Calculated properties

When Hg<sub>2</sub>P<sub>3</sub>Cl [C2/c] is calculated with HSE, the calculated E<sub>g</sub>^dir is 2.27 eV, the bandgap calculated with spin–orbit coupling (SOC) is 1.73 eV and the calculated lowest direct bandgap including spin-orbit interaction is 2.26 eV.

We ran r²SCAN on YCuZn [Pnma] and found that its L* is 82, its a* coordinate in CIELAB color space is 2, its yellowness (b*) is 14 and its metric chroma C*<sub>ab</sub> is 14.

In the lab, Li2CdPb (Fm-3m) shows a volume of 18.71 Å³/atom (diffraction). We ran r²SCAN on Li<sub>2</sub>CdPb [Fm-3m] and found that its V/N is 19.6 Å^3/atom.

We ran r²SCAN on Ti<sub>2</sub>CoIn [C2/m] and found that its shortest Ti–Co bond length is 2.39 Å and its shortest Co–In bond length is 2.67 Å.

We ran r²SCAN on Sc<sub>2</sub>MgGa<sub>3</sub> [Fmmm] and found that its unscreened free-carrier plasma energy ħω_p is 3.46 eV, its smallest principal Drude plasma energy ħω_p is 3.09 eV, its first (lowest) plasmon energy is 13.99 eV, its solar absorptance at zero transmittance is 44 %, its visible transmittance T<sub>vis</sub> at a film thickness of 10 nm is 22 % and its width of the photon-energy range with hyperbolic dispersion is 0.00 eV.

When VFe4Rh [F-43m] is calculated with r²SCAN, the magnetic moment on the vanadium atom is -2.17 μ_B, the magnetic moment on the iron atom is 2.72 μ_B and the magnetic moment on the rhodium atom is 0.73 μ_B.

We ran r2SCAN+rVV10 on Ti<sub>4</sub>GeTe<sub>8</sub> [R3m] and found that its average Bader volume of Ti is 11.6 Å3, its average Bader volume of Ge is 22.3 Å3 and its average Bader volume of Te is 36.1 Å3.

We ran r²SCAN on AgWO<sub>4</sub> [P2/c] (remark: elastically unstable) and found that its density is 7.82 g cm⁻³.

When YSc<sub>2</sub>As<sub>3</sub> [P-3m1] is calculated with r²SCAN (remark: metallic, and in good metals electrons carry most of the heat), the ratio of bulk to shear moduli (K/G) is 1.49, the longitudinal sound velocity is 5.70 km s⁻¹, the shear wave velocity is 3.39 km s⁻¹, the Debye velocity is 3.76 km s⁻¹, the Θ<sub>D</sub> is 400 K and the minimum phonon thermal conductivity is 0.89 W m-1 K-1.

We ran r²SCAN on TiNi2Pd [P4/mmm] and found that its worst-axis resistivity scaling figure of merit ρ<sub>0</sub> × λ is 36.8 ×10⁻¹⁶ Ω m².

When Np2O2Te [I4/mmm] is calculated with HSE, the calculated energy band gap is 2.09 eV.

We ran r²SCAN on MgAu<sub>2</sub>F<sub>8</sub> [P2<sub>1</sub>/c] and found that its 46 component of the elastic stiffness tensor in Voigt notation is 1.7 GPa.